First-principles data

| formula | space group | case | measured | functional | result |
|---|---|---|---|---|---|
| cubic TiNb2Mo | Fm-3m | - | - | r2SCAN meta-GGA | total magnetic moment per atom 0.0 μB per atom |
| tetragonal AgGaSiS4 | I-4 | - | - | HSEsol | theoretical E_g (direct) 3.89 eV; calculated density 3.69 g/cm^3 |
| monoclinic Li2TeO3 | Cc | - | - | r2SCANh | ΔE_f -1.7 eV atom⁻¹ |
| orthorhombic CsAgNpS3 | Cmcm | - | - | r2SCAN meta-GGA | shear modulus μ 21 GPa; Young modulus 52 GPa |
| trigonal Y2CH2 | P-3m1 | - | - | GGA-PBE | bulk modulus K 95 GPa |
| orthorhombic Nb3SiC | Cmcm | - | - | r2SCAN meta-GGA | calculated density 7.35 g/cm^3; energy above the convex hull of competing phases -1 meV/atom; E_coh 7.03 eV atom⁻¹; density of states at the Fermi energy 0.44 per eV per atom |
| SrFe2O4 | R32 | - | SrFe2O4 (P21/c): volume = 14.32 Å³/atom (diffraction) | r2SCAN+U | volume per atom 20 Å3/atom |
| K2Co2W2O9 | I4/mmm | - | - | r2SCAN meta-GGA | calculated density 6.19 g/cm^3; energy above the convex hull of competing phases 130 meV/atom; E_coh 5.46 eV atom⁻¹; density of states at the Fermi energy 0.12 per eV per atom |
| orthorhombic NaLaSn | Pnma | - | - | HSE06 hybrid DFT | theoretical E_gap 0.0 eV |
| trigonal CdThBr6 | P-31c | - | - | r2SCAN+rVV10 | total magnetic moment per atom 0.0 μB per atom |
| hexagonal Gd3Rh2In4 | P-62m | - | - | r2SCAN meta-GGA | bulk modulus K 85 GPa |
| Rb3As7 | Cc | - | - | r2SCAN+rVV10 | calculated density 3.77 g/cm^3; energy above the convex hull of competing phases 14 meV/atom; E_coh 2.83 eV atom⁻¹ |
| B3P | R-3m | - | - | r2SCAN meta-GGA | calculated density 2.12 g/cm^3; energy above the convex hull of competing phases 257 meV/atom; E_coh 5.61 eV atom⁻¹ |
| orthorhombic KBa2Mn2Bi5 | Cmcm | - | - | r2SCAN meta-GGA | total magnetic moment per atom 0.0 μB per atom |
| RaSrHf2O6 | P4/mmm | - | - | r2SCAN meta-GGA | calculated density 8.79 g/cm^3; energy above the convex hull of competing phases 21 meV/atom; E_coh 6.89 eV atom⁻¹ |
| monoclinic KB3O5 | Cc | - | - | HSE06 hybrid DFT | theoretical E_gap 6.3 eV |
| hexagonal LiInGe | P63mc | - | - | r2SCAN meta-GGA | calculated density 5.15 g/cm^3; energy above the convex hull of competing phases 53 meV/atom; E_coh 2.89 eV atom⁻¹; density of states at the Fermi energy 0.009 per eV per atom |
| alpha-quartz-type GaAsO4 | P3121 | - | - | r2SCAN meta-GGA | total magnetic moment per atom 0.0 μB per atom |
| K3LuBr6 | C2/c | - | - | r2SCAN+rVV10 | theoretical E_gap 4.8 eV |
| tetragonal YAcNi2O5 | P4/mmm | - | - | r2SCAN+U+rVV10 | volume per atom 12 Å3/atom |
| tetragonal EuPb | P4/mmm | - | - | r2SCAN meta-GGA | shear modulus μ 24.1 GPa; Young modulus 60 GPa |
| Sc2MnPt | Fm-3m | - | - | r2SCAN meta-GGA | ΔE_f -0.7 eV atom⁻¹ |
| rhombohedral Ba3P14 | R32 | - | Ba3P14 (P21/c): volume = 24.94 Å³/atom (diffraction) | r2SCAN+rVV10 | volume per atom 26 Å3/atom |
| orthorhombic Li3CaF5 | Cmcm | - | - | r2SCAN meta-GGA | volume per atom 10 Å3/atom |
| Ca2ThSe6 | I41/amd | no spin | - | r2SCAN+rVV10 | calculated density 5.53 g/cm^3; E_coh 4.56 eV atom⁻¹; density of states at the Fermi energy 0.361 per eV per atom |
| PaPtGe | Cm | no spin | - | r2SCAN meta-GGA | ΔE_f -1.0 eV atom⁻¹ |
| rhombohedral Th2Ti4H13 | R3 | - | - | r2SCAN meta-GGA | volume per atom 9 Å3/atom |
| hexagonal NbB | P63/mmc | - | NbB (Cmcm): volume = 11.39 Å³/atom (diffraction) | r2SCAN meta-GGA | volume per atom 12 Å3/atom |
| orthorhombic K3Fe2O4Cl | C222 | - | - | GGA-PBE | highest magnetic moment on any atom 3.16 μB; saturation magnetization 0.00 T; absolute spin polarisation at the Fermi level 0.0 %; energy advantage of parallel spin alignment over the best alternative arrangement -547 meV per magnetic atom |
| cubic YB12 | Fm-3m | - | linear thermal expansion coefficient = 6.6 10⁻⁶/K | PBEsol, quasi-harmonic to first order | average linear thermal expansion coefficient at 300 K (PBEsol) 3.8 10⁻⁶/K; average linear thermal expansion coefficient from 300 to 1000 K calculated with PBEsol 6.3 10⁻⁶/K; PBEsol Grüneisen parameter γ at 300 K 0.92; PBEsol thermal pressure coefficient at 300 K 2.46 MPa/K |
| O'3-NaNiO2 | - | - | - | r2SCANh | r2SCANh band gap 1.58 eV; ΔE_g (smallest vertical gap minus band gap, r²SCANh) 0.31 eV |
| orthorhombic La2Ni8B2H | Cmm2 | - | - | r2SCAN meta-GGA | ΔE_f -0.4 eV atom⁻¹ |